Task: estimate the RPBE result for Sr2Pd2GeP [P-6m2, No. 187] (compare: mixture).
Answer: volume in RPBE 24.55 Å³ per atom and formation energy in RPBE -0.816 eV per atom

Task: estimate the RPBE result for Sc2ZrIn [P4/mmm] (compare: mixture).
Answer: volume in RPBE 23.46 Å³ per atom, formation energy in RPBE -0.225 eV per atom and largest moment on an atom in RPBE 0.00 μB

Task: estimate the RPBE result for BaRu2Sb2 [I4/mmm, No. 139] (compare: mixture).
Answer: volume in RPBE 25.62 Å³ per atom and formation energy in RPBE -0.411 eV per atom

Q: What does RPBE give for Heusler MgNi2Sn (compare: unasked)?
A: The volume in RPBE is 15.21 Å³ per atom and the formation energy in RPBE is -0.242 eV per atom.
In the lab, MgNi2Sn (Fm-3m) shows a volume of 14.17 Å³/atom (diffraction).

Q: What does RPBE give for SrAg4As2 [R-3m, No. 166] (compare: mixture)?
A: The volume in RPBE is 22.38 Å³ per atom and the formation energy in RPBE is -0.293 eV per atom.

Task: estimate the RPBE result for SrPd9As2P3 [P6_3/mmc, No. 194] (compare: mixture).
Answer: volume in RPBE 18.39 Å³ per atom and formation energy in RPBE -0.524 eV per atom

Task: estimate the RPBE result for BaAgH [Cmcm, No. 63] (compare: mixture).
Answer: volume in RPBE 26.88 Å³ per atom and formation energy in RPBE -0.325 eV per atom

Task: estimate the RPBE result for LiV2ReO9 [P4/n] (compare: mixture).
Answer: volume in RPBE 20.90 Å³ per atom and formation energy in RPBE -2.028 eV per atom

Q: What does RPBE give for L12 YPt3 [Pm-3m, No. 221] (compare: elements)?
A: The volume in RPBE is 17.90 Å³ per atom and the formation energy in RPBE is -0.973 eV per atom.
In the lab, YPt3 (Pm-3m) shows a volume of 16.93 Å³/atom (diffraction) and a formation enthalpy of -0.9007 eV/atom (direct synthesis calorimetry).

Task: estimate the RPBE result for NbNi5Ga4 [P6_3/mmc, No. 194] (compare: mixture).
Answer: volume in RPBE 13.32 Å³ per atom and formation energy in RPBE -0.341 eV per atom

Q: What does RPBE give for Ba2Ag3Ge5 [P-4m2, No. 115] (compare: unasked)?
A: The volume in RPBE is 24.60 Å³ per atom and the formation energy in RPBE is -0.301 eV per atom.

Task: estimate the RPBE result for beta-LiAg [Pm-3m, No. 221] (compare: structure).
Answer: volume in RPBE 17.00 Å³ per atom and formation energy in RPBE -0.221 eV per atom
Measurements on it find a volume of 15.90 Å³/atom (diffraction).